We ran r²SCAN on Sc2Al2Sn [P4/mbm] and found that its DOS within ~0.2 eV of E_F is 0.403 states/eV per atom.

When L12 lanthanum tristannide [Pm-3m] is calculated with GGA-PBE, the mean magnitude of the group velocity on the Fermi surface is 6.034 10⁵ m/s, the VRH shear modulus G is 23.37 GPa, the isotropic Young's modulus in the Voigt–Reuss–Hill (VRH) scheme is 60.74 GPa, the stiffness matrix element C11 is 70.97 GPa, the stiffness matrix element C12 is 40.32 GPa and the stiffness matrix element C44 is 31.00 GPa. In the lab, it shows a Young's modulus of 64 GPa (nanoindentation), a C11 of 70.5 GPa (295 K, inelastic neutron scattering), a C12 of 42 GPa (295 K, inelastic neutron scattering) and a C44 of 33.5 GPa (295 K, inelastic neutron scattering).

When TiV2NbSe8 [Cmm2] is calculated with DFT-LDA, the DOS within ~0.4 eV of E_F is 0.716 states/eV per atom, the DOS spin polarization near E_F is 2.84 % and the maximum local spin moment is 0.139 Bohr magnetons.

We ran PET-MAD-S 1.6 (machine-learned potential) on RbNaTiF6 [F-43m] (remark: without LO-TO splitting) and found that its maximum zone-center phonon frequency (no LO-TO splitting) is 596 cm-1.

We ran GFN1-xTB (tight binding) on 2H-WSe2 [P63/mmc] (-1% biaxial strain in the (0001) plane) and found that its electron effective mass is 0.51 m₀.

When Pd8Pb3Si [P-6m2] (at 8 GPa) is calculated with r²SCAN, the relative change in volume ΔV/V_0 is -5.438 %.

We ran GGA-PBEsol on PbCdTe2 [Cm] and found that its formation energy is -0.3 eV/atom.

We ran GGA-PBEsol on MnCoNi2 [Pmm2] and found that its formation energy is 0.0 eV/atom.

When Ge2BiSb3Te8 [Pm] (-0.75% biaxial strain in the (001) plane) is calculated with rev-vdW-DF2, the distance from germanium to the furthest atom in its first coordination sphere is 2.864 angstrom and the strain component in the direction normal to (001) is 0.846 %.

We ran MACE-MPA-0 (machine-learned potential) on Fe2Pt3Ni3 [P-4m2] (remark: without LO-TO splitting) and found that its maximum zone-center phonon frequency (no LO-TO splitting) is 239 cm-1.

When ordered Hf0.5Zr0.5O2 [P2_1/m] is calculated with DFT-LDA, the theoretical E_gap is 4.5 eV.

We ran GGA-PBEsol on LaMg2 [P6_3/mmc] (on the lattice of CaMg2) and found that its avg. NN distance r_NN is 3.196 angstrom and its ⟨d⟩ from the La site to its 16 NNs is 3.653 angstrom.

We ran MACE-MPA-0 (machine-learned potential) on TiTaSi2 [R-3m] (+2% biaxial strain in the (0001) plane, other dimensions held) and found that its E(ε) − E(0) is 10.41 meV atom⁻¹ and its mean in-plane stress σ_∥ (positive = tensile) is 4.901 GPa.

We ran GGA-PBE on HfZr2Zn [Fm-3m] and found that its volume is 20 Å³/atom.

We ran MACE-MPA-0 (machine-learned potential) on anatase-type SnO2 [I41/amd] and found that its volume is 14 Å³/atom. When SnO2 (P42/mnm) is measured, the volume is 11.97 Å³/atom (diffraction).

We ran GGA-PBEsol on Fe3NiB2 [Fmm2] (-1% uniaxial strain along [001]) and found that its length of lattice vector a is 4.182 angstrom, its lattice constant b is 7.053 angstrom, its c-axis lattice parameter is 7.022 angstrom, its density ρ is 7.949 g/cm³, its avg. NN distance r_NN is 2.118 angstrom and its shortest Fe nearest-neighbour distance is 2.130 angstrom.